First-principles data

Calculations on TiCoGe in Pnma with DFT-r2SCAN yield a maximum local magnetic moment of 0.91 μ_B, a μ_0M_s of 0.24 T, an abs(P(EF)) of 7 % and an energy of the lowest non-ferromagnetic order relative to the ferromagnetic state of 6 meV per magnetic atom. With DFT-r2SCAN, we obtain for AgSO4 in P-1 a maximum local magnetic moment of 0.44 μ_B, a μ_0M_s of 0.00 T and an energy of the lowest non-ferromagnetic order relative to the ferromagnetic state of -52 meV per magnetic atom. Calculations on T-La2CuO4 in I4/mmm with r²SCAN+rVV10 yield a maximum local magnetic moment of 0.50 μ_B, a μ_0M_s of 0.00 T and an energy of the lowest non-ferromagnetic order relative to the ferromagnetic state of -94 meV per magnetic atom. When La2CuO4 (Cmce) is measured, the ordered moment is 0.5 μB (for Cu, neutron diffraction). Calculations on Sr2LaFe2O7 in I4/mmm with DFT-r2SCAN (remark: the magnetic order is undecided) yield a maximum local magnetic moment of 3.40 μ_B, a μ_0M_s of 0.00 T and an abs(P(EF)) of 0.0 %. Calculations on TlCrF4 in P4/mmm with DFT-r2SCAN yield a maximum local magnetic moment of 2.36 μ_B, a μ_0M_s of 0.00 T and an energy of the lowest non-ferromagnetic order relative to the ferromagnetic state of -43.6 meV per magnetic atom. With r²SCAN+U, we obtain for AcBiNi2O6 in R3 a maximum local magnetic moment of 1.65 μ_B, a μ_0M_s of 0.00 T and an energy of the lowest non-ferromagnetic order relative to the ferromagnetic state of -76 meV per magnetic atom. With r²SCAN+U, we obtain for BaLaNiRuO6 in Cm a maximum local magnetic moment of 1.68 μ_B, a μ_0M_s of 0.00 T and an energy of the lowest non-ferromagnetic order relative to the ferromagnetic state of -16.1 meV per magnetic atom. With r²SCAN+U, we obtain for FeMo2O7 in P21/c a maximum local magnetic moment of 3.49 μ_B, a μ_0M_s of 0.00 T and an energy of the lowest non-ferromagnetic order relative to the ferromagnetic state of -2 meV per magnetic atom. Calculations on NiTeO3·H2O in P21 with r²SCAN+U yield a maximum local magnetic moment of 1.70 μ_B, a μ_0M_s of 0.00 T and an energy of the lowest non-ferromagnetic order relative to the ferromagnetic state of -11 meV per magnetic atom. Calculations on Fe6NiInH2 in Fm-3m with DFT-r2SCAN yield a maximum local magnetic moment of 2.50 μ_B, a μ_0M_s of 1.81 T, an abs(P(EF)) of 50 % and an energy of the lowest non-ferromagnetic order relative to the ferromagnetic state of 182 meV per magnetic atom. With r²SCAN+U, we obtain for Li2MnO3 in Cmc21 (remark: the magnetic order is undecided) a maximum local magnetic moment of 2.61 μ_B, a μ_0M_s of 0.70 T and an energy of the lowest non-ferromagnetic order relative to the ferromagnetic state of 0.0 meV per magnetic atom. Experiment gives Li2MnO3 (C2/m) an ordered moment of 2.29 μB (for Mn, roughly, at 10 K, by neutron diffraction, on a single crystal). Calculations on La2MnNi9 in Cmmm with DFT-r2SCAN yield a maximum local magnetic moment of 3.59 μ_B, a μ_0M_s of 0.44 T, an abs(P(EF)) of 51 % and an energy of the lowest non-ferromagnetic order relative to the ferromagnetic state of 23.1 meV per magnetic atom. Calculations on RbMnO2 in P21/m with r²SCAN+U+rVV10 yield a maximum local magnetic moment of 3.26 μ_B, a μ_0M_s of 0.00 T and an energy of the lowest non-ferromagnetic order relative to the ferromagnetic state of -52 meV per magnetic atom. Calculations on Sc2FeOs3 in P63/mmc with DFT-r2SCAN yield a maximum local magnetic moment of 2.69 μ_B, a μ_0M_s of 0.26 T, an abs(P(EF)) of 33 % and an energy of the lowest non-ferromagnetic order relative to the ferromagnetic state of 21 meV per magnetic atom. With r²SCAN+U+rVV10, we obtain for LiFe2Cl5 in I41/amd a maximum local magnetic moment of 3.61 μ_B, a μ_0M_s of 0.00 T and an energy of the lowest non-ferromagnetic order relative to the ferromagnetic state of -6 meV per magnetic atom. With r²SCAN+rVV10, we obtain for ordered Rb0.5Na0.5MnO2 in Pmmn a maximum local magnetic moment of 3.22 μ_B, a μ_0M_s of 0.00 T and an energy of the lowest non-ferromagnetic order relative to the ferromagnetic state of -64.6 meV per magnetic atom. With r²SCAN+U+rVV10, we obtain for CrBr2 in I41/a a maximum local magnetic moment of 3.58 μ_B, a μ_0M_s of 0.00 T and an energy of the lowest non-ferromagnetic order relative to the ferromagnetic state of -1 meV per magnetic atom. With DFT-HSE06, we obtain for Sr2MgOsO6 in I4/m a maximum local magnetic moment of 0.87 μ_B, a μ_0M_s of 0.00 T and an energy of the lowest non-ferromagnetic order relative to the ferromagnetic state of -20 meV per magnetic atom. With r²SCAN+rVV10, we obtain for marcasite-type MnSb2 a maximum local magnetic moment of 3.73 μ_B, a μ_0M_s of 0.00 T, an abs(P(EF)) of 0.0 % and an energy of the lowest non-ferromagnetic order relative to the ferromagnetic state of -62 meV per magnetic atom. Experiment gives MnSb2 (Pnnm) an ordered moment of 2.7 μB (for Mn, 4 K, powder neutron diffraction). Calculations on Cs2Cu3O4 in R-3m with DFT-r2SCAN (remark: the magnetic order is undecided) yield a maximum local magnetic moment of 0.57 μ_B, a μ_0M_s of 0.21 T and an energy of the lowest non-ferromagnetic order relative to the ferromagnetic state of 0.0 meV per magnetic atom. Calculations on CrBO3 in Pnma with r²SCAN+U yield a maximum local magnetic moment of 2.44 μ_B, a μ_0M_s of 0.00 T and an energy of the lowest non-ferromagnetic order relative to the ferromagnetic state of -1 meV per magnetic atom. Calculations on Rb2Fe5O9 in P-3m1 with DFT-r2SCAN yield a maximum local magnetic moment of 3.63 μ_B, a μ_0M_s of 0.00 T, an abs(P(EF)) of 0.0 % and an energy of the lowest non-ferromagnetic order relative to the ferromagnetic state of -314 meV per magnetic atom. Calculations on NiCrOF5 in P1 with r²SCAN+U yield a maximum local magnetic moment of 1.70 μ_B, a μ_0M_s of 0.00 T and an energy of the lowest non-ferromagnetic order relative to the ferromagnetic state of -2.5 meV per magnetic atom. Calculations on Rb2NiO3 in Cmcm with DFT-r2SCAN yield a maximum local magnetic moment of 1.79 μ_B, a μ_0M_s of 0.00 T and an energy of the lowest non-ferromagnetic order relative to the ferromagnetic state of -301 meV per magnetic atom.